Ba3 Ge1 O9 Sn2 (P-3m1), on the lattice of Ba3PbSn2O9 by PBEsol (remark: without LO-TO splitting) -> highest-frequency Γ mode without LO–TO splitting 626 cm^-1
Hf1 Mn4 Zr1 (F-43m) by SevenNet-l3i5 (machine-learned potential) (remark: without LO-TO splitting) -> highest-frequency Γ mode without LO–TO splitting 267 cm^-1
Al4 Nb3 Ti1 (Pm) by rSCAN (remark: doubtful: it includes the strain energy of another functional's geometry) -> enthalpy of formation -0.3 eV/atom
In1 Sc1 Se3 Zn1 (Cmcm) by PBEsol -> incompressibility 34 GPa
C2 Ta1 V2 (R-3m) by PBEsol -> room-temperature resistivity 17 uOhm cm
Sr2BiBr (R-3m) by AFQMC -> atomization energy per atom 3.390 eV/atom
HfPtZn (Cmcm) by HSE06 -> calculated band-gap energy 0.0 eV
Cu1 Ge1 Si1 Ta1 (P4/nmm) by r2SCAN -> calculated density 9.903 g/cm3, avg. NN distance rNN 2.511 Å, cell length a 3.629 Å, unit cell dimension c 8.791 Å, mean Ta-site bond distance (CN = 12) 2.795 Å
Ag2 Ca1 S4 Sn1 (I-42m) by SevenNet-0+D3(BJ) (machine-learned potential) (remark: doubtful: it relaxed to a cell whose proportions differ from the given one's by over 8%) -> elastic stiffness coefficient c44 7.13 GPa, VRH Poisson's ratio 0.429
Li3Sb (Fm-3m) by PBEsol -> calculated band-gap energy 0.7 eV; vs observed: band gap = 1.25 eV (β)
Cd1 Hg1 Se4 Zn2 (P-42m), on the lattice of CdHgZn2S4 by GW (G₀W₀@PBEsol) -> calculated band-gap energy 1.4 eV
Si5 Sn3 (Cm) by LDA -> atomic volume 24 Å^3/atom
Al5 Ti2 Zr1 (I4/mmm) by r2SCAN -> elastic stiffness coefficient c33 214.2 GPa, elastic stiffness coefficient c44 106.5 GPa, VRH Poisson's ratio 0.200, isotropic aggregate VP 7.580 km s⁻¹, transverse wave speed cT in a polycrystalline solid 4.642 km s⁻¹, θD from the mean sound velocity 598.2 K
Ag1 As1 Sr2 (R-3m) by HSE06 -> calculated density 4.219 g/cm3, avg. NN distance rNN 3.188 Å, cell length a 4.617 Å, unit cell dimension c 22.90 Å, mean As-site bond distance (CN = 6) 3.086 Å
Bi6 O12 W1 (R-3), +4.5% shear strain between [1-100] and [11-20] by SevenNet-0 (machine-learned potential) -> energy difference ΔE with respect to the unstrained lattice 2.455 meV per atom, tangential stress 1.075 GPa
L12 PtNi3 (Pm-3m) by WC -> net magnetic moment μ 0.6 μ_B/atom; vs observed: saturation moment per atom = 0.38 μB (Cu3Au type (L1_2), ordered, annealed, ordered; extrapolated to 0 K)
MgCaS2 (R-3m) by PBEsol -> atomic volume 20 Å^3/atom
Ag1 Na1 Nb6 O16 (C2) by rVV10 -> calculated band-gap energy 1.7 eV
As1 Fe1 Sb1 (Pmn2_1) by r2SCAN (remark: without LO-TO splitting) -> highest-frequency Γ mode without LO–TO splitting 311 cm^-1
Cu1 P1 Ru1 (F-43m) by HSE06 -> enthalpy of formation -0.3 eV/atom
Cd3 S1 Se2 (Imm2) by Stillinger-Weber (force field) -> atomic volume 27 Å^3/atom
Cu2 O2 Sr1 (I4_1/amd) by PBEsol+D3 -> atomic volume 14 Å^3/atom
Al3NPAs (Imm2), -0.5% uniaxial strain along [010] by r²SCAN0 -> calculated band-gap energy 2.1 eV
Nb1 Ru1 Si1 (I4mm) by r²SCAN+D3(BJ)-ATM -> ρλ perpendicular to the c-axis 10.17 10⁻¹⁶ Ω m², ρ × λ parallel to the c axis 14.30 10⁻¹⁶ Ω m²
C6 Hf2 Ta3 V1 (P3m1) by r2SCAN -> enthalpy of formation -0.8 eV/atom
Ag2 Au2 La1 (Immm) by r2SCAN -> calculated density 11.45 g/cm3, avg. NN distance rNN 2.762 Å, cell length a 4.903 Å, cell length b 6.630 Å, unit cell dimension c 6.679 Å, Au–neighbour distance averaged over the 9 closest atoms 2.999 Å
L12 TiPd3, -1.5% uniaxial strain along [111] by OFR2 -> atomic volume 14 Å^3/atom; vs observed: unstrained TiPd3 (Pm-3m): volume = 13.94 Å³/atom (diffraction)
Sr6STeSe4 (C2/m) by PET-MAD-S 1.6 (machine-learned potential) -> enthalpy of formation -2.3 eV/atom
Au1 Ba2 Ca1 Sr1 (P4/mmm) by vdW-DF-cx -> atomic volume 45 Å^3/atom
Hg2ZnSe3 (P3m1) by SOGGA (remark: without LO-TO splitting) -> highest-frequency Γ mode without LO–TO splitting 216 cm^-1
Hg3Se2S (Cm) by N12 -> atomic volume 28 Å^3/atom
In1 Y5 (P4/mmm) by optB88-vdW -> density of electronic states g(E) within roughly 0.2 eV on either side of the Fermi level 1.292 states/eV per atom